HSE06 gives zinc-blende CdTe [F-43m] a calculated band gap of 1.52 eV. Experimentally, it has a band gap of 1.44 eV.
MACE-MPA-0 (machine-learned potential) gives Cl1 Lu1 O4 Sb2 [No. 123] ((100) plane strained biaxially by +2.4%) a volume of 15.7 Å3/atom.
r2SCAN+rVV10 predicts that Ge$_{2}$As$_{2}$Te$_{5}$ [P$\bar{3}$m1] (-2.4% (10$\bar{1}$0) biaxial strain) (remark: without LO-TO splitting) has a highest phonon wavenumber at q = 0 (without LO–TO splitting) of 196 1/cm.
PET-OMAD-S (machine-learned potential) gives SrAgCuZn [R3m] an elastic stiffness constant C$_{44}$ of 13.65 GPa, a Poisson's ratio (Hill) of 0.298, a longitudinal wave velocity of the polycrystalline aggregate of 3.425 km s⁻¹, an aggregate shear-wave velocity V$_{S}$ of 1.835 km s⁻¹ and a θ$_{D}$^el of 218.3 K.
r2SCAN gives Nb$_{4}$CN$_{2}$ [I$\bar{4}$m2] a phonon-induced electrical resistivity parallel to the basal plane at 300 K of 44.13 μΩ cm, a c-axis electron-phonon resistivity at 300 K of 56.41 μΩ cm, an electron-phonon coupling parameter of 0.836 and an electronic mean free path at T = 300 K of 2.639 nm.
PBEsol gives BaLaZr$_{2}$O$_{5}$ [P4/mmm] an electrical resistivity at 300 K of 78.6 μΩ cm.
WC predicts that TaMo$_{5}$ [Cmmm] (at 5 GPa) has a calculated band gap of 0.00 eV.
HSE06 gives RaAlInTe$_{4}$ [I222] (uniaxial strain ∥ [100]: +2.4%) (remark: without LO-TO splitting) a highest phonon wavenumber at q = 0 (without LO–TO splitting) of 311 1/cm.